Calculated properties

Task: estimate the PBEsol result for AgTlO2 in C2/m, No. 12.
Answer: atomic volume 16.1 Å^3/atom

Q: What does PBEsol give for beta-magnesium silver antimonide (+1.5% biaxial strain in the (100) plane)?
A: The atomic volume is 22.0 Å^3/atom.
As measured, unstrained MgAgSb (I-4c2) has a volume of 22.27 Å³/atom (diffraction).

Task: estimate the LAK result for BaNi3Cu2 in P6/mmm.
Answer: atomic volume 16.4 Å^3/atom

Task: estimate the r2SCAN+D3(BJ)-ATM result for Zr5Mo in C2/m, No. 12.
Answer: atomic volume 21.6 Å^3/atom

Task: estimate the r2SCAN result for Zn5S2SeTe2 in Cm, No. 8.
Answer: atomic volume 23.5 Å^3/atom

Q: What does optPBE-vdW give for Zr2Ir in I4/mmm, No. 139?
A: The atomic volume is 19.6 Å^3/atom.

Q: What does SCAN+rVV10 give for TaNb2S6H3 in Cm, No. 8?
A: The atomic volume is 15.2 Å^3/atom.

Task: estimate the HSEsol+SOC result for Pb4SnSe2Te3 in R3m, No. 160 (-3% biaxial strain in the (0001) plane).
Answer: atomic volume 29.6 Å^3/atom

Task: estimate the PBEsol result for BaCu2O2 in I41/amd.
Answer: atomic volume 16.0 Å^3/atom
Experimentally, it has a volume of 16.48 Å³/atom (diffraction).

Q: What does EAM (force field) give for γ′-trinickel aluminide in Pm-3m, No. 221 (+3.6% biaxial strain in the (110) plane)?
A: The atomic volume is 11.6 Å^3/atom.

Task: estimate the PBEsol result for Ga2At3 in I41/amd (-0.75% biaxial strain in the (110) plane).
Answer: atomic volume 34.5 Å^3/atom

Task: estimate the r2SCAN result for GaAlAsSb in Pmm2.
Answer: atomic volume 25.9 Å^3/atom

Task: estimate the PBEsol result for Y3Au2In in P4/mmm, No. 123 (+2% biaxial strain in the (100) plane).
Answer: atomic volume 23.9 Å^3/atom

Q: What does LDA give for ordered Na0.5Rb0.5Au in P4/mmm, No. 123?
A: The atomic volume is 24.3 Å^3/atom.

Task: estimate the TM result for Sc3Hf2AlRh6 in Immm, No. 71.
Answer: atomic volume 16.2 Å^3/atom

Task: estimate the r2SCAN+rVV10 result for PbSc2GeO6 in R3, No. 146.
Answer: atomic volume 12.2 Å^3/atom